Calculated properties

Within PBEsol, monoclinic SiGe2P4 (space group P21/m, no. 11) is found to have a volume of 22 Å³/atom.
tetragonal Sc3CoAg2 (space group P4/mmm, no. 123) ((001) plane strained biaxially by +0.75%) was studied in PET-OMat-S (machine-learned potential), where its volume equals 19 Å³/atom.
Within LDA, Lu2S3 (space group Pnma) is found to have a calculated band gap of 0.5 eV. As measured, Lu2S3 (R-3c) has a band gap of 3.44 eV (295 K, optical absorption edge).
Within r2SCAN, tetragonal V5CoSi2 (space group P-4m2, no. 115) is found to have a density of 6.257 g/cm³, a mean distance to the nearest neighbour of 2.373 Å, a lattice constant a of 4.604 Å, a lattice constant c of 4.631 Å and a mean distance from the Co site to its 14 nearest neighbours of 2.682 Å.